{"compound": "Al1 Cr1 Ga2 O6", "space_group": "R3", "method": "PBEsol", "energy of formation [eV per atom]": -2.25}
{"compound": "Ba4 La1 O5", "space_group": "I4", "method": "r²SCAN", "energy of formation [eV per atom]": -2.83}
{"compound": "Cu4 Y3 Zn2", "space_group": "C2/m", "method": "HSE06", "remark": "doubtful: it includes the strain energy of another functional's geometry", "energy of formation [eV per atom]": -0.28}
{"compound": "As2 Ni5", "space_group": "Ibam", "method": "LDA", "remark": "doubtful: it includes the strain energy of another functional's geometry", "energy of formation [eV per atom]": -0.25, "measured": "As2 Ni5 (P63cm): formation enthalpy = -251.1 kJ/mol (single crystal, 298.15 K)"}
{"compound": "Cu1 O14 S2 Sc1 Te2 Y1", "space_group": "P1", "method": "PBEsol", "energy of formation [eV per atom]": -1.88}
{"compound": "Cu1 Fe1 Sb1", "space_group": "R3m", "method": "r²SCAN", "energy of formation [eV per atom]": 0.10}
{"compound": "Co10 Fe1 Mn3", "space_group": "Pm", "method": "PBEsol", "energy of formation [eV per atom]": 0.03}
{"compound": "Bi2 In4 Li2 S3 Se1", "space_group": "C2", "method": "HSE06", "energy of formation [eV per atom]": -0.62}
{"compound": "dicopper tin trisulfide (Cu2SnS3)", "space_group": "Cmc21", "method": "MS1", "remark": "doubtful: it includes the strain energy of another functional's geometry", "energy of formation [eV per atom]": -0.27, "measured": "Cu2SnS3 (Cc): formation enthalpy = -263.8 kJ/mol (powder, measured enthalpy of 2CuS + SnS reaction)"}
{"compound": "Al1 In2 N4 Sc1", "space_group": "I-4", "method": "PBEsol", "energy of formation [eV per atom]": -0.76}
{"compound": "Co1 Ti2", "space_group": "Fd-3m", "method": "LDA", "remark": "doubtful: it includes the strain energy of another functional's geometry", "energy of formation [eV per atom]": -0.31}
{"compound": "Al2 Ni3 Ru2 Si3", "space_group": "Amm2", "method": "r²SCAN", "energy of formation [eV per atom]": -0.58}